Q: What does PBEsol give for a neutral N vacancy (next to 1 Mo and 3 Ta) in TaWMo2N4 (P3m1) (32-atom cell, from the pure elements)?
A: The defect formation energy is 1.92 eV.

In experiments on GaAlO3 (alloy, R-3c), the band gap is 6.45 eV (film, XPS energy-loss onset).
Q: What does HSE06@PBE give for the (11-20) surface of GaAlO3 (R3c) (9.9 Å film)?
A: The computed lowest direct bandgap is 3.781 eV.